Within MACE-MPA-0 (machine-learned potential), HfNb2O6 in P-3m1 is found to have an elastic constant C44 of 125.8 GPa.
Within PET-OMat-S (machine-learned potential), tetragonal FePtNi$_{3}$ in I4mm is found to have an elastic constant C44 of 108.9 GPa.
Within DFT (PBE), cubic SnC$_{7}$ in P$\bar{4}$3m is found to have an elastic constant C44 of 204.4 GPa, a Poisson's ratio (Hill average) of 0.206, a Vickers hardness (empirical estimate) of 29.19 GPa, a longitudinal speed of sound in a polycrystal of 10.06 km/s, a transverse speed of sound in a polycrystal of 6.118 km/s and an elastic Debye temperature of 999.9 K.
hexagonal NbRh$_{6}$Ge$_{6}$ in P6/mmm was studied in MACE-MPA-0 (machine-learned potential), where its elastic constant C44 equals 51.29 GPa.
Within DFT (PBEsol), rhombohedral Al$_{8}$P$_{3}$NAs$_{4}$ in R3m (remark: doubtful) is found to have an elastic constant C44 of 38.36 GPa, a Poisson's ratio (Hill average) of 0.295, a Vickers hardness (empirical estimate) of 5.946 GPa, a longitudinal speed of sound in a polycrystal of 6.475 km/s, a transverse speed of sound in a polycrystal of 3.491 km/s and an elastic Debye temperature of 427.5 K.
Within MACE-MPA-0 (machine-learned potential), trigonal In$_{2}$PbHfO$_{4}$ in P$\bar{3}$m1 is found to have an elastic constant C44 of 2.49 GPa.
tetragonal Rb$_{6}$BiAs in P4/mmm was studied in MACE-MPA-0 (machine-learned potential), where its elastic constant C44 equals 8.81 GPa, its Poisson's ratio (Hill average) equals 0.330, its longitudinal speed of sound in a polycrystal equals 2.205 km/s, its transverse speed of sound in a polycrystal equals 1.111 km/s and its elastic Debye temperature equals 106.3 K.
rhombohedral Al2GaInO6 in R3, rhombohedral was studied in MACE-MPA-0+D3(BJ) (machine-learned potential), where its elastic constant C44 equals 93.68 GPa, its Poisson's ratio (Hill average) equals 0.290, its longitudinal speed of sound in a polycrystal equals 7.786 km/s, its transverse speed of sound in a polycrystal equals 4.233 km/s and its elastic Debye temperature equals 655.5 K.
GaAlAsSb in P3m1 was studied in optB88-vdW (remark: doubtful), where its elastic constant C44 equals 25.92 GPa, its Poisson's ratio (Hill average) equals 0.258, its Vickers hardness (empirical estimate) equals 4.445 GPa, its longitudinal speed of sound in a polycrystal equals 4.494 km/s, its transverse speed of sound in a polycrystal equals 2.567 km/s and its elastic Debye temperature equals 282.2 K.
trigonal GaAl$_{2}$As$_{2}$Sb in P3m1 (in the unit cell of GaAl$_{2}$P$_{2}$Sb) was studied in PET-OMat-S (machine-learned potential), where its elastic constant C44 equals 27.71 GPa, its Poisson's ratio (Hill average) equals 0.320, its longitudinal speed of sound in a polycrystal equals 5.194 km/s, its transverse speed of sound in a polycrystal equals 2.670 km/s and its elastic Debye temperature equals 309.7 K.
hexagonal LaMg$_{3}$Si$_{2}$ in P6/mmm was studied in PET-OMAD-S (machine-learned potential), where its elastic constant C44 equals 34.89 GPa.
Within PET-MAD-S 1.6 (machine-learned potential), InGa2B3N6 in P3m1 is found to have an elastic constant C44 of 73.36 GPa and a Poisson's ratio (Hill average) of 0.371.
tetragonal ordered AlAs$_{0.5}$Sb$_{0.5}$ in P$\bar{4}$m2 was studied in PET-MAD-S 1.6 (machine-learned potential), where its elastic constant C44 equals 43.97 GPa, its Poisson's ratio (Hill average) equals 0.259, its Vickers hardness (empirical estimate) equals 5.031 GPa, its longitudinal speed of sound in a polycrystal equals 5.073 km/s, its transverse speed of sound in a polycrystal equals 2.893 km/s and its elastic Debye temperature equals 322.5 K.
Within DFT (PBEsol), cubic ordered MgTe$_{0.25}$Se$_{0.75}$ in P$\bar{4}$3m is found to have an elastic constant C44 of 20.61 GPa, a Poisson's ratio (Hill average) of 0.357, a longitudinal speed of sound in a polycrystal of 4.292 km/s, a transverse speed of sound in a polycrystal of 2.025 km/s and an elastic Debye temperature of 223.8 K.
B2 TiCo was studied in DFT (PBE), where its elastic constant C44 equals 66.94 GPa and its largest spin moment on one atom equals 0.912 μB. In experiments on it, the C44 is 68 GPa (rectangular parallelepiped resonance).
trigonal YScAl$_{2}$O$_{6}$ in P$\bar{3}$m1 was studied in MACE-MPA-0 (machine-learned potential), where its elastic constant C44 equals 136.4 GPa, its Poisson's ratio (Hill average) equals 0.287, its longitudinal speed of sound in a polycrystal equals 8.315 km/s, its transverse speed of sound in a polycrystal equals 4.541 km/s and its elastic Debye temperature equals 671.7 K.